Simulation summary

[r²SCAN] Sc₄Ca₆Li₂O₁₁ in Pmmm, orthorhombic: volume = 13 Å³/atom
[PBEsol] Hf₄O in P-3m1, trigonal: formation energy = -1.0 eV/atom
[r²SCAN] W₂BaCs₂O₈ in R-3m, rhombohedral, (11-26) face: surface energy = 0.3 J/m2
[r²SCAN] La3AlTiS7 in P63: volume = 23 Å³/atom
[HSE06] BiZn(OH)Te₂·5H₂O in Cm, monoclinic: theoretical band gap = 1.7 eV
[r²SCAN] HgMg₂BiNa₇TeO₁₂ in C2, monoclinic: formation energy = -1.7 eV/atom
[r²SCAN] GaMg₂ in Pnma, orthorhombic: density = 3.31 g/cm³, energy above competing phases = 17 meV/atom, cohesive energy = 2.22 eV/atom, states at Fermi level = 0.30 per eV per atom; vs experimental value: GaMg2 (P-62c): density = 3.25 g/cm³ (single crystal, X-ray density)
[r²SCAN] AlBiTeO₆ in P312, trigonal: density = 6.81 g/cm³, cohesive energy = 4.63 eV/atom
[ensemble Monte Carlo (on r²SCAN's valleys corrected by HSE06)] In4AsP3 in P63mc, bands: hse06, direction: fastest, kelvin: 300, field: 100, length: 50: maximum drift velocity of electrons = 2.60 10⁷ cm/s, field at which electrons reach 90% of their maximum velocity = 6.5 kV/cm, field at the electrons' peak velocity = 8.8 kV/cm, fall of the electrons' velocity between the field of its maximum and twice that field = 34 %, drift velocity of electrons at 100 kV/cm = 0.69 10⁷ cm/s, mean energy of electrons at 100 kV/cm = 0.911 eV
[a switching path (energies and Berry phases in r²SCAN)] Tl2In4GeSe8 in P21: ideal switching field = 13.8 MV/cm
[HSE06] Be₄Sr₂BaSi₄B₄O₂₁ in Pmn2₁, orthorhombic: theoretical least direct gap = 8.09 eV
[rev-vdW-DF2] As₃Cl₇ in P-1, triclinic: volume = 31 Å³/atom
[phonons at Γ and the response to a field (r²SCAN+rVV10)] PdCs₂C₂ in P-3m1, trigonal, temperature: 600, bands: hse06, carriers: electrons, doping: 19: static permittivity, as AMSET was given it = 13.3, polar phonon's effective energy = 12 meV
[r²SCAN+U] tetragonal YOF in P4/nmm: volume = 13 Å³/atom; vs experimental value: YOF (R-3m): volume = 13.10 Å³/atom (diffraction)
[r²SCAN] Rh₃Mg₂Dy in P-3m1, trigonal: phonon-limited resistivity at 300 K = 7 μΩ cm
[r²SCAN] Ca3Ta2Nb4O12 in Pmm2: shear modulus = 89 GPa, Young's modulus = 227 GPa
[r²SCAN] ScRu2Al in Fm-3m: bulk modulus = 180 GPa
[r²SCAN's bands fitted to HSE06's (with spin-orbit coupling)] Hg2WO4 in C2/c, temperature: 600, bands: hse06, carriers: holes, doping: 19: band gap of the bands used, in HSE06 with spin-orbit coupling = 2.76 eV
[r²SCAN] Hf2TiNbN4 in R-3m: density = 10.54 g/cm³, energy above competing phases = 74 meV/atom, cohesive energy = 7.08 eV/atom, states at Fermi level = 0.37 per eV per atom
[r²SCAN+U] VFeMg₃₀O₃₂ in P4/mmm, tetragonal (remark: the magnetic order is undecided): largest atomic moment = 3.45 μB, magnetisation = 0.14 T, lead of parallel spins over the best other order = 0.0 meV per magnetic atom
[phonons alone in PBEsol, at 300 K] Mo₂TiC₃ in P6₃/mmc, hexagonal: mean free path of electrons at 300 K = 10.9 nm
[r²SCAN] W₃Ti in R-3m, rhombohedral: volume = 16 Å³/atom
[r²SCAN] ZrYBaK₃Sb₄ in P1, triclinic: net magnetic moment = 0.0 μB/atom
[Boltzmann equation in the hybrid HSE06] ZnMgS₂ in Pna2₁, orthorhombic: share of the lattice thermal conductivity that is tunnelling between modes at 300 K by the Boltzmann equation in HSE06 = 1.34 %, ratio of the best direction's lattice thermal conductivity to the worst's at 300 K by the Boltzmann equation in HSE06 = 1.09, lattice thermal conductivity in its worst direction at 300 K by the Boltzmann equation in HSE06 = 12.34 W/(m K), mean width of the phonons, as a share of their frequency, at 300 K by the Boltzmann equation in HSE06 = 1.01 %, mean lattice thermal conductivity in HSE06 at 300 K = 12.9 W/(m K)